- AlLa in P6_3/mmc, no. 194: DFT-PBEsol e-ph resistivity at 300 K (I ∥ ab) 66.54 uOhm cm, phonon-induced electrical resistivity in the c direction at 300 K 49.99 uOhm cm, electron-phonon coupling strength λ 0.704, electron mean free path at 300 K 2.867 nm
- GaRhCuTi in F-43m, no. 216: DFT-PBEsol ν (Hill average) 0.406
- TiPdIn in P63/mmc: MACE-MPA-0 (machine-learned potential) shear modulus (VRH average) 31.95 GPa, Hill Young's modulus EH 87.39 GPa, C11 185.4 GPa, C12 117.5 GPa, C13 59.53 GPa, C33 163.6 GPa
- Cs2Rb2AuIBr2 in Cmmm: r²SCAN+D3(BJ) atomic volume 47 Å³ per atom
- In3TlF4 in I4mm, no. 107: LMBJ mh* (harmonic average over directions) 0.578 m0
- Pb3Sn3Se2Te4 in C2/m: DFT-r2SCAN atomic volume 32 Å³ per atom
- Si2CGe in Pmn2_1, no. 31, +2.4% axial strain in the [010] direction: GFN1-xTB (tight binding) density of states N(E) averaged over approximately EF ± 0.2 eV 0.105 states/eV per atom, strain-induced change in total energy 5.693 meV/atom, longitudinal stress in uniaxial tension (+) or compression (−) 4.394 GPa
- ZnNiSc2 in Cmmm, no. 65: DFT-HSE06 theoretical band-gap energy 0.0 eV
- ZnAg2Au in P4/mmm, no. 123: PET-OMAD-S (machine-learned potential) shear modulus (VRH average) 36.44 GPa, Hill Young's modulus EH 99.30 GPa, C11 153.7 GPa, C12 109.5 GPa, C13 101.1 GPa, C33 154.6 GPa
- Sn2Ru in I4/mcm, no. 140, +1.6% equibiaxial strain in (100), other strain components zero: DFT-PBEsol density of states N(E) averaged over approximately EF ± 0.2 eV 0.670 states/eV per atom, strain-induced change in total energy 9.304 meV/atom, average of the two in-plane principal stresses (tension taken as positive) 4.620 GPa
- AgZn2BaSi in I4mm, no. 107: PET-OMAD-S (machine-learned potential) atomic volume 21 Å³ per atom
- hafnium germanate in Cmmm, no. 65, under biaxial strain of +3% in the (001) plane: rMS-RPBEl atomic volume 12 Å³ per atom [expt.: unstrained HfGeO4 (I41/a): volume 10.34 Å³/atom (diffraction)]
- ReNb2ZrS8 in P3m1, no. 156, under biaxial strain of -0.8% in the (0001) plane: rVV10 (remark: doubtful: the cells may be in different spin or electronic states, so their differences needn't come from the stated change) magnetization M 0.1 Bohr magnetons per atom
- ZrCu5P in P4/mmm: PET-MAD-S 1.6 (machine-learned potential) shear modulus (VRH average) 17.85 GPa, Hill Young's modulus EH 50.99 GPa, C11 152.1 GPa, C12 113.3 GPa, C13 97.79 GPa, C33 148.0 GPa
- Al4CdAs4S in R3m, no. 160, +1.5% equibiaxial strain in (0001), other strain components zero: DFT-r2SCAN mean nearest-neighbor separation 2.452 Å, minimum distance from Cd to its nearest neighbors 2.600 Å, largest Cd–ligand distance in the first coordination shell 2.602 Å
- CoIrW2 in I4/mmm, no. 139: HSE12s density of states N(E) averaged over approximately EF ± 0.2 eV 0.371 states/eV per atom, Fermi-surface average of vF 8.296 10⁵ m/s
- ZnS in R3m, +4.5% biaxial strain in the (0001) plane, other dimensions held: DD-r²SCANH theoretical band-gap energy 3.3 eV [expt.: unstrained ZnS (sphalerite, F-43m): band gap 3.6 eV (at Γ)]
- ZrCs2BrCl5 in Cm, no. 8: DFT-PBEsol bulk modulus B 12 GPa
- AgMo4 in I4/m, no. 87: PBEsol+DMFT maximum dynamically screened moment of a d shell in the paramagnetic state 0.117 μ_B, largest instantaneous d-shell magnetic moment 1.762 μ_B, quasiparticle mass renormalization 1.114
- AlLu3 in Pm-3m, no. 221, fixed La3Al cell: WC density of states N(E) averaged over approximately EF ± 0.2 eV 1.008 states/eV per atom, Fermi-surface average of vF 3.484 10⁵ m/s
- HfReS2Te2 in P3m1: DFT-HSE06 (remark: doubtful: it includes the strain energy of another functional's geometry) ΔEf -0.5 eV per atom
- Rb2KBP2 in I4/mmm, no. 139: r²SCANh atomic volume 36 Å³ per atom
- W4PdSi5 in P4/mmm: MS-B86bl (remark: doubtful: it includes the strain energy of another functional's geometry) ΔEf 0.0 eV per atom
- Mg2SrAs2 in P-3m1, no. 164, +3% axial strain in the [0001] direction: GW (G0W0 from PBEsol) theoretical band-gap energy 2.0 eV